1. Hf3ZrCN3 (space group P4/mmm): LDA volume 11.5 Å³ per atom
2. orthorhombic InAl₄As₄Sb (space group Imm2): r²SCAN volume 25.2 Å³ per atom
3. rhombohedral Hg₂Zn₃Se₄Te (space group R3m), -1% biaxial strain parallel to (0001): PBEsol volume 25.7 Å³ per atom
4. monoclinic ordered Pd₅Zn₀.₅Hg₀.₅ (space group C2/m): vdW-DF2 volume 17.4 Å³ per atom
5. MgZn2O3 (space group I-4m2), at 5 GPa: r²SCAN volume 11.5 Å³ per atom
6. monoclinic MgBe₂S₃ (space group Cc): r²SCAN volume 16.9 Å³ per atom
7. zinc-blende CdSe (space group F-43m): LDA volume 27.2 Å³ per atom; vs measured: CdSe (P63mc): volume = 28.05 Å³/atom (diffraction)
8. monoclinic CaC₂N₂S₂ (space group C2/c): HSE06 volume 17.7 Å³ per atom; vs measured: volume = 17.37 Å³/atom (diffraction)
9. tetragonal potassium metaniobate, +2% [001] uniaxial strain: LDA volume 12.6 Å³ per atom; vs measured: unstrained KNbO3 (P4mm): volume = 12.98 Å³/atom (diffraction)
10. tetragonal Cu₄Si (space group I4/m), +2.25% [001] uniaxial strain: HSE06 volume 12.1 Å³ per atom
11. orthorhombic Al₃NP₂ (space group Imm2), at 20 GPa: r²SCAN volume 14.4 Å³ per atom
12. LaZr3 (space group Pmm2): rMS-RPBEl volume 25.9 Å³ per atom
13. Ag3AuC4N4S4 (space group Pm): PET-OMAD-S+D3(BJ) (machine-learned potential) (remark: doubtful: it relaxed to a cell whose proportions differ from the given one's by over 8%) volume 17.5 Å³ per atom
14. cubic HfPtSi (space group F4̄3m), -2% [001] uniaxial strain: SCAN volume 18.0 Å³ per atom; vs measured: unstrained HfPtSi (Pnma): volume = 15.91 Å³/atom (diffraction)
15. tetragonal AgCuIn₂Se₄ (space group I4̄), at 4 GPa: r²SCAN volume 24.7 Å³ per atom
16. tetragonal Cs₅AgO₂Te (space group P4/mmm): GAM volume 42.8 Å³ per atom
17. monoclinic HfVSi₂O₇ (space group C2): HSE06 volume 11.7 Å³ per atom
18. trigonal BaLaIr (space group P3m1): HSE06 volume 39.1 Å³ per atom
19. cubic lithium orthoantimonate (Li₃SbO₄) (space group P4̄3n): AM05 volume 11.5 Å³ per atom; vs measured: Li3SbO4 (P2/c): volume = 9.49 Å³/atom (293 K, diffraction)
20. hexagonal ordered Zr₀.₅Ti₀.₅As (space group P6₃mc): HSE06 volume 18.5 Å³ per atom
21. cubic LiTeF₆ (space group Fm3̄m): r2SCAN+D3(BJ) volume 15.4 Å³ per atom
22. tetragonal HfInS (space group P4/nmm): PET-OMAD-S (machine-learned potential) volume 19.3 Å³ per atom
23. cubic ordered Mg₀.₂₅Hg₀.₇₅Te (space group P4̄3m): optB86b-vdW volume 35.2 Å³ per atom
24. orthorhombic Cu₂HgSnTe₂Se₂ (space group Fmm2): HSE06 volume 27.7 Å³ per atom
25. B2 YAl: SevenNet-l3i5 (machine-learned potential) volume 23.4 Å³ per atom
26. orthorhombic CdZn₄SeTe₄ (space group Imm2): r²SCAN volume 28.6 Å³ per atom
27. rhombohedral Ta₂NiAl₃ (space group R3̄m): MACE-MPA-0 (machine-learned potential) volume 14.8 Å³ per atom
28. trigonal BaMnWO₆ (space group P312), +1% [112̄0] uniaxial strain: PBEsol volume 14.2 Å³ per atom
29. rhombohedral InAlO₃ (space group R3m), -3.6% biaxial strain parallel to (112̄0): SevenNet-0+D3(BJ) (machine-learned potential) volume 10.7 Å³ per atom
30. orthorhombic Mg₂Cd₂ZnSe₅ (space group Imm2): SevenNet-0 (machine-learned potential) volume 27.4 Å³ per atom
31. rhombohedral CaMgS₂O₈ (space group R3̄): LDA volume 10.4 Å³ per atom
32. orthorhombic dirubidium selenide (Rb₂Se) (space group Fdd2): PBEsol volume 40.0 Å³ per atom; vs measured: Rb2Se (Fm-3m): volume = 42.97 Å³/atom (diffraction)